Simulation summary

| compound | symmetry | case | theory | remark | ε(0) | observed |
|---|---|---|---|---|---|---|
| rhombohedral KNbO3 | R3m, rhombohedral | under 2 GPa pressure | DFT (PBEsol) | - | 55.3 | KNbO3 (perovskite, Amm2) at ambient pressure: static permittivity = 700 (298 K) |
| half-Heusler TiPtSn | F-43m | - | DFT (PBE) | - | 26.5 | - |
| Al1 As1 | F-43m, cubic | lattice parameters set to AlP values | RPBE+D4 | - | 10.2 | unstrained Al1 As1 (F-43m): static permittivity = 9.7 |
| Cl1 Na1 | Fm-3m, cubic | lattice parameters set to NaBr values | PBE+D3 | - | 15.5 | unstrained Cl1 Na1 (halite, Fm-3m): static permittivity = 5.9 (at 1 MHz) |
| ordered Zr0.75Ti0.25O2 | P-43m, cubic | - | DFT (PBEsol) | - | 31.1 | - |
| Al3 As2 P1 | Imm2, orthorhombic | - | DFT (PBEsol) | - | 11.2 | - |
| O2 Zr1 | P42/nmc, tetragonal | - | DFT (PBEsol) | - | 50.0 | static permittivity = 26 (tetragonal, ceramic, 298 K, at 100 kHz) |
| SnS2 | Fd-3m | +1% biaxial strain in the (001) plane | DFT (PBE) | doubtful | 14.2 | unstrained SnS2 (P-3m1): static permittivity = 17.8 (in the basal plane) |
| ordered Cd0.2Zn0.8S0.6Se0.4 | R3m, rhombohedral | - | DFT (PBEsol) | doubtful | 9.7 | - |
| HfSiO4 | Cmmm | - | DFT (PBE) | - | 24.9 | HfSiO4 (I41/amd): static permittivity = 9.71 (powder, LCR meter at 1 MHz) |
| ordered Ge0.5Si0.5O2 | Cmmm, orthorhombic | under 6 GPa pressure | DFT (PBEsol) | - | 11.5 | - |
| ordered In0.5Ga0.5S | P-3m1, trigonal | under biaxial strain of +0.75% in the (0001) plane | PBE+D3(BJ) | doubtful | 9.6 | - |
| greenockite (CdS) | - | - | DFT (PBEsol) | doubtful | 9.6 | static permittivity = 9.3 |
| ordered Cs0.5K0.5Cl | R-3m, rhombohedral | under biaxial strain of +1% in the (0001) plane | DFT (PBEsol) | - | 5.8 | - |
| Te1 Zn1 | F-43m, cubic | - | DFT (PBE) | doubtful | 12.1 | static permittivity = 10.1 |
| elpasolite Cs2LiYCl6 | - | - | DFT (PBEsol) | - | 9.9 | - |
| Ge1 O8 Zr3 | Cmmm, orthorhombic | - | DFT (PBE) | - | 49.9 | - |
| matlockite-type LaOI | - | - | DFT (PBE) | - | 12.0 | - |
| ordered AlP0.5As0.5 | P3m1, trigonal | under biaxial strain of +1.5% in the (0001) plane | DFT (r2SCAN) | - | 10.0 | - |
| cubic SrF2 | Fm-3m | - | DFT (PBEsol) | - | 7.3 | static permittivity = 6.6 |
| ordered KCl0.5Br0.5 | R-3m, rhombohedral | under biaxial strain of -1% in the (0001) plane | DFT (PBEsol) | - | 5.1 | - |
| double perovskite Ba2YNbO6 | - | under biaxial strain of -1.5% in the (110) plane | DFT (PBE) | doubtful | 74.5 | unstrained Ba2YNbO6 (Fm-3m): static permittivity = 33 (at 1 MHz) |
| Cl1 H1 Li2 | R-3m, rhombohedral | ε = +3% along [1-100], all other strain components zero | DFT (PBEsol) | - | 20.5 | - |
| InGa5P6 | Cm | +3% biaxial strain in the (001) plane, other dimensions held | DFT (PBE) | doubtful | 14.7 | - |